Calculated properties

1. ordered Cd0.5Hg0.5Te, (11-20) film, around 7 Å thick, {110} surface in the parent cubic setting, substitutional S on the outermost Te sites: AM05 EA 4.8 eV
2. Mg3STe2 in P-3m1: PBEsol atomic volume 23 Å^3/atom
3. NbTaN in Cm, neutral Ta interstitial (Ta_i), 27-atom simulation cell: MS2 density of states within about 0.4 eV of the Fermi energy 0.450 states/eV per atom
4. B1 yttrium bismuthide, (001) facet, slab thickness = 19.0 Å: MACE-MPA-0 (machine-learned potential) surface energy per unit area 0.5 J/m2
5. trivanadium tetrasulfide in P6_3/m, (0001) facet, slab thickness = 4.8 Å: vdW-DF density of states within about 0.2 eV of the Fermi energy 0.713 states/eV per atom
6. HfW2TiO8 in Cmmm, (010) surface, 6.9 Å film: PBEsol surface energy per unit area 1.0 J/m2
7. Bi3SbSe3Te3 in Pm: LDA (remark: doubtful: it includes the strain energy of another functional's geometry) heat of formation -0.3 eV per atom
8. Pb3CaI8 in P-3m1: PBEsol+D3(BJ) (remark: doubtful) orientationally averaged effective hole mass (harmonic average) 0.871 mₑ
9. NbTiHfN3 in Imm2: MACE-MPA-0 (machine-learned potential) bulk modulus B 263 GPa
10. FeCoNi2 in P4mm: PET-OMat-S (machine-learned potential) GH 72.87 GPa, polycrystalline Young's modulus (Hill) 192.1 GPa, second-order elastic constant C11 323.7 GPa, second-order elastic constant C12 64.82 GPa, second-order elastic constant C13 138.5 GPa, second-order elastic constant C33 253.2 GPa
11. ReMoS4 in Pm: PBE+D3(BJ) density of states within about 0.2 eV of the Fermi energy 0.464 states/eV per atom
12. Cs2H2SeSO8 in Pc: PBEsol electron effective mass m* 0.87 mₑ
13. NiCoFe in Imm2, (100) facet, slab thickness = 6.2 Å: PBE surface energy per unit area 2.3 J/m2
14. InGaSe2 in R3m, Co substituting for In, 1 in 7: PBE+D3(BJ) theoretical energy gap between occupied and unoccupied states 0.000 eV
15. copper(II) bromide in C2/m, substitutional Al on the Cu site (Al_Cu), 16.7% Al-doped, under -0.8% (001) epitaxial strain: PBE+D3 (remark: doubtful: the average over energy may be far from the value at the Fermi level itself, and can even change the other way) density of states within about 0.4 eV of the Fermi energy 0.625 states/eV per atom
16. Ru3Al in Fm-3m, neutral Ru vacancy (next to 4 Al and 4 Ru), 32-atom cell, Al-rich: PET-OMat-S (machine-learned potential) defect formation enthalpy ΔHf 0.7 eV
17. AlGaNP in R3m: PBE lowest zone-centre optic mode frequency (negative when imaginary) 116.2 cm^-1
18. ordered W0.5Mo0.5S2 in Pm, sheet, 1-layer-thick film: HSE06@PBE theoretical direct gap Eg,dir 2.368 eV; vs lab value: bulk W0.5Mo0.5S2 (alloy, P63/mmc): smallest direct gap = 1.86 eV (300 K, A exciton transition energy, exciton binding not added)
19. GeSiO4 in P-421m, N substituting for O (next to 2 Ge and 1 Si), 12.5% N: PBE+D3 cell spin magnetic moment 1 μB, maximum site-projected spin moment 0.286 μB
20. PbSnSSe in R3m, (11-20) surface, 4.3 Å film: PBE average nearest-neighbor distance ⟨dNN⟩ 2.693 Å, distance between the top and bottom atomic planes of the slab 2.102 Å, smallest interatomic separation 2.624 Å
21. ordered Zr0.5Ti0.5O2 in C2/m, (001) facet, slab thickness = 12.9 Å: AM05 theoretical energy gap 3.0 eV; vs lab value: bulk Zr0.5Ti0.5O2 (alloy, Pbcn): band gap = 3.65 eV (diffuse reflectance at room temperature)
22. RuMnAs in P-62m: SevenNet-l3i5 (machine-learned potential) heat of formation -0.2 eV per atom
23. ordered Zr0.2Ti0.8N in Immm: MACE-MPA-0 (machine-learned potential) (remark: without LO-TO splitting) maximum zone-center phonon frequency (no LO-TO splitting) 591 cm^-1
24. CuAl in P4/mmm, (110) facet, slab thickness = 11.8 Å: PBEsol average nearest-neighbor distance ⟨dNN⟩ 2.559 Å, distance between the top and bottom atomic planes of the slab 10.10 Å, smallest interatomic separation 2.501 Å